Simulation summary

Compound	Symmetry	Case	Method	Volume [Å³/atom]	experiment
B4N3As	P3m1	-	GFN1-xTB (tight binding)	7.7	-
kesterite-type Cu₂ZnSnSe₄	-	(001) biaxial strain, ε = +2.4%	GGA-PBEsol	23.1	unstrained Cu2ZnSnSe4 (I-42m): volume 22.93 Å³/atom (diffraction)